Calculated properties

Tm2Tc2O7 (Fd-3m)
functional: DFT-r2SCAN
remark: 4f levels left out
computed Eg (direct): 1.47 eV

SrPd2GaGe (I4mm)
functional: DFT-r2SCAN
net magnetic moment μ: 0.0 μB/atom

SrCaPt (Pnma)
functional: DFT-r2SCAN
Bader charge on Pt: -2.47 e

BaVS3 (P2_1/c)
functional: DFT-r2SCAN
average volume per atom: 24 A^3/atom
measured: BaVS3 (P63/mmc): volume = 21.97 Å³/atom (diffraction)